Computed values

Within r2SCAN0, ZrBe2F8 [I4/m] is found to have a net magnetic moment of 0.0 μB/atom.
Within r2SCAN, ZrNa2Si4O11 [C2/c] is found to have a net magnetic moment of 0.0 μB/atom.
Within r2SCAN, Ni4As3Se5 [R3] is found to have a net magnetic moment of 0.1 μB/atom.
nickel tungsten oxide [I41md] was studied in a test of r2SCAN+U's magnetic order (no splitting calculated), where its mean altermagnetic splitting in HSE06 equals 0.000 eV.
MoBO4 [I41/amd] was studied in r2SCAN+U, where its calculated least direct gap equals 1.86 eV.
Within r2SCAN, Zn2Ni2Mn [P2/m] is found to have a largest atomic moment of 3.66 μB, a magnetisation of 0.00 T, a size of the spin polarisation at Fermi level of 0.0 % and a lead of parallel spins over the best other order of -14 meV per magnetic atom.
ScLaSb [I4/mmm] was studied in PBE, where its largest atomic moment equals 0.38 μB, its magnetisation equals 0.00 T, its size of the spin polarisation at Fermi level equals 0.0 % and its lead of parallel spins over the best other order equals -2 meV per magnetic atom.
Experimentally, BiOF (P4/nmm) has a band gap of 3.93 eV (powder, diffuse reflectance). Within HSE06, bismuthyl fluoride [Cc] is found to have a calculated band gap of 5.2 eV.
Experiment gives V2CoO4 (Fd-3m) a density of 5.02 g/cm³ (spinel, X-ray density). Within r2SCAN, spinel V2CoO4 is found to have a density of 5.14 g/cm³, an energy above competing phases of 13 meV/atom, a cohesive energy of 5.89 eV/atom and a states at Fermi level of 0.57 per eV per atom.
Within PBE, Pt5Gd4 [P-62m] is found to have a density of 13.59 g/cm³, an energy above competing phases of 100 meV/atom, a cohesive energy of 5.79 eV/atom and a states at Fermi level of 0.61 per eV per atom.
Li5Fe3F12 [P1] (element: Li) was studied in r2SCAN+U, where its mean binding energy of the Li equals 5.23 eV per atom, its mean voltage for removing all the Li equals 5.23 V, its swelling with the Li, against the emptied crystal equals 9.3 %, its energy above rivals with all the Li removed equals 34 meV per atom and its specific energy as a cathode for Li equals 1630 Wh/kg.
Within r2SCAN, RuLaSi3 [I4mm] is found to have a formation energy of -0.7 eV/atom.